Computed values

With DFT (r2SCAN), we obtain for Pt2PdNi in P4/mmm, #123 a nickel site moment of 1.11 μB, a palladium site moment of 0.28 μB and a platinum site moment of 0.39 μB.
With DFT (r2SCAN), we obtain for CrHfB4 in Pbam, #55 a hafnium site moment of -0.03 μB and a chromium site moment of 1.16 μB.
With r²SCAN+rVV10, we obtain for InCuRbCl6 in C2, #5 a copper site moment of 0.59 μB.
Calculations on GaTa2V2Se8 in Imm2 with DFT (r2SCAN) yield a tantalum site moment of 0.23 μB.
Calculations on TiLuGe in P4/nmm, #129 with DFT (r2SCAN) yield a lutetium site moment of -0.12 μB and a titanium site moment of 0.69 μB.
With DFT (r2SCAN), we obtain for HfNi7 in Fm-3m a hafnium site moment of -0.06 μB.
With DFT (r2SCAN), we obtain for Ca4Th3PuN8 in R-3m a plutonium site moment of 3.70 μB.
Calculations on UTlNaSe3 in P21/m, #11 with r²SCAN+rVV10 yield a uranium site moment of 1.98 μB.
Calculations on GeMoO4 in I41md with r²SCAN+U yield a molybdenum site moment of 1.13 μB.
With DFT (r2SCAN), we obtain for Fe17Y2C2 in C2/m, #12 an yttrium site moment of -0.17 μB and a carbon site moment of -0.15 μB.
With DFT (r2SCAN), we obtain for ZrSc2YSb2 in I4mm, #107 an yttrium site moment of 0.04 μB, a scandium site moment of 0.43 μB and a zirconium site moment of 0.11 μB.
With r²SCAN+U, we obtain for columbite nickel(II) niobate a nickel site moment of 1.70 μB.
Calculations on CrNiMg6O8 in P4/mmm, #123 with r²SCAN+U yield a nickel site moment of 1.49 μB and a chromium site moment of 3.00 μB.
With DFT (r2SCAN), we obtain for PuRhAcO6 in P312, #149 a rhodium site moment of -0.09 μB, a plutonium site moment of 2.21 μB and an oxygen site moment of -0.08 μB.
With r²SCAN+rVV10, we obtain for ZrPu2Tl3S6 in C2/m, #12 a plutonium site moment of 4.89 μB and a zirconium site moment of 0.19 μB.
Calculations on CrSr2N3 in Cmcm, #63 with DFT (r2SCAN) yield a chromium site moment of 0.28 μB.
With r²SCAN+U, we obtain for Ni3Sn2V(PO4)6 in R3 a vanadium site moment of 0.82 μB.
Calculations on Am6VO12 in R-3 with DFT (r2SCAN) yield an americium site moment of 5.13 μB and a vanadium site moment of 0.66 μB.
With r²SCAN+U, we obtain for FeCo4La3Sr2O15 in R3m, #160 an iron site moment of 3.60 μB.
With DFT (r2SCAN), we obtain for PdNi4Mn in F-43m, #216 a manganese site moment of 4.00 μB, a nickel site moment of 0.68 μB and a palladium site moment of 0.12 μB.
With DFT (r2SCAN), we obtain for YBiPuO2 in I4mm a bismuth site moment of -0.05 μB and a plutonium site moment of 4.21 μB.
With DFT (r2SCAN), we obtain for Cr4Al2Se9 in P-3c1, #165 an aluminum site moment of 0.04 μB.
With DFT (r2SCAN), we obtain for PtCo in R-3m, #166 a cobalt site moment of 2.10 μB and a platinum site moment of 0.25 μB. In experiments on PtCo (P4/mmm), the ordered moment is 1.7 μB (powder, for Co, neutron diffraction) and the ordered moment is 0.3 μB (for Pt).
With DFT (r2SCAN), we obtain for La3CoZn2 in Pnma a cobalt site moment of 0.07 μB.
With DFT (r2SCAN), we obtain for La2CoNi3Si4 in P-4m2 a cobalt site moment of 1.24 μB.
With DFT (r2SCAN), we obtain for CuRhFe2 in P4/mmm, #123 an iron site moment of 3.14 μB, a rhodium site moment of 0.76 μB and a copper site moment of 0.14 μB.
Calculations on PdMnLi3O6 in C2, #5 with DFT (r2SCAN) yield a manganese site moment of 2.38 μB and a palladium site moment of -0.17 μB.
With r²SCAN+U+rVV10, we obtain for Ni3Ge2O5(OH)4 in P31m a nickel site moment of 1.71 μB.
With DFT (r2SCAN), we obtain for Nb3CrMn2 in P4/mmm a chromium site moment of 1.03 μB and a manganese site moment of 0.29 μB.
Calculations on ordered Hf0.5Ti0.5Cu in Pmmn, #59 with DFT (r2SCAN) yield a hafnium site moment of 0.17 μB, a titanium site moment of 0.79 μB and a copper site moment of 0.06 μB.
Calculations on RhNi8La3 in R-3m, #166 with DFT (r2SCAN) yield a rhodium site moment of 0.04 μB.
With DFT (r2SCAN), we obtain for Pd2Y6O in P21/c, #14 a palladium site moment of 0.03 μB.